Computed values

Calculations on La4Y2O9 (C2/m) (+0.8% biaxial strain in the (001) plane) with PBE yield an a-axis lattice constant of 14.01 Å, a b of 3.896 Å, a c-axis length of 8.952 Å, a density ρ of 6.138 g/cc, a mean nearest-neighbor separation of 2.322 Å and a minimum first-shell coordination distance d_min of La of 2.356 Å.

Calculations on SnSiGe2O8 (C2/c, no. 15) with RPBE yield a direction-averaged hole mass m_h (harmonic mean) of 1.367 m₀.

Calculations on Ge2SbGaTe5 (P3m1, no. 156) (under uniaxial strain of +2.4% in the [0001] direction, other dimensions fixed) with rev-vdW-DF2 yield a mean density of states in a window of roughly ±0.2 eV centred on E_F of 0.330 states/eV per atom, an energy difference ΔE with respect to the unstrained lattice of 2.146 meV/atom and a uniaxial stress σ (positive in tension) of 0.979 GPa.

With PBE, we obtain for orthorhombic barium diiodide (Pnma, no. 62) (+4.5% equibiaxial strain in (001), other strain components zero) an energy difference ΔE with respect to the unstrained lattice of 16.76 meV/atom and an average in-plane normal stress (+ tensile, − compressive) of 1.210 GPa.

Calculations on the Rh-Ni-Ag-Al compound RhNi2AgAl4 (P4/mmm, no. 123) with revTPSS yield a mean density of states in a window of roughly ±0.2 eV centred on E_F of 0.428 states/eV per atom.

When unstrained PbTe (Fm-3m) is measured, the volume is 33.73 Å³/atom (diffraction). Calculations on PbTe (lead(II) telluride) (P63/mmc, no. 194) (biaxial ε_∥ = -1.5%, (0001) plane) with PBE yield a V/N of 35.4 A^3/atom.

With GFN1-xTB (tight binding), we obtain for Ge7Si (Pmm2, no. 25) (+3% equibiaxial strain in (100), other strain components zero) (remark: without LO-TO splitting) an ω_max(Γ) of 275 cm^-1.

Measurements on KI (B1 (NaCl-type), Fm-3m) find a band gap of 6.2 eV. With GW (G0W0 from PBE), we obtain for CsCl-type potassium iodide a calculated E_g^dir of 5.681 eV.